First-principles data

| Formula | Space group | Case | Functional | Remark | Result | measured |
|---|---|---|---|---|---|---|
| C4Br2F6Te | C2/c, monoclinic | at 1.5 GPa | rVV10 | - | mh* (harmonic average over directions) 1.908 mₑ | - |
| SiPd2 | I4/mmm, tetragonal | +1.12% shear strain between [100] and [001] | SCAN+rVV10 | - | density of electronic states g(E) within roughly 0.2 eV on either side of the Fermi level 0.326 states/eV per atom; strain energy 0.447 meV per atom; τ 0.847 GPa | - |
| CrMn2Pt intermetallic | Fm-3m, cubic | - | r²SCAN | doubtful: the run may have ended in a false, metastable or unconverged electronic or spin state | bulk modulus K 138 GPa | - |
| SrRu2S6 (strontium ruthenium sulfide) | P-31m, trigonal | - | GGA-PBEsol | without LO-TO splitting | highest Γ-point phonon frequency 373 cm⁻¹ | - |
| SiSbTe3 | Cm, monoclinic | - | rev-vdW-DF2 | - | atomic volume 29.0 A^3/atom | - |
| Cs2BaCd2S4 | C2/m | - | r²SCAN | - | electron effective mass 0.32 mₑ | - |
| C6H14O5 | C2, monoclinic | at 3 GPa | rVV10 | doubtful | electron effective mass 3.29 mₑ | - |
| cubic antiperovskite Ca3GeO | Pm-3m | - | GGA-PBEsol | - | atomic volume 20.5 A^3/atom | volume 21.14 Å³/atom (diffraction) |